According to PBEsol, trigonal Te (space group P3221) (+1.6% uniaxial strain along [1-100], other dimensions held) (remark: without LO-TO splitting) has a highest Γ-point phonon frequency of 127 1/cm. Experimentally, unstrained Te (trigonal, P3121) has a highest zone-centre phonon of 140 cm⁻¹ (300 K, Raman scattering).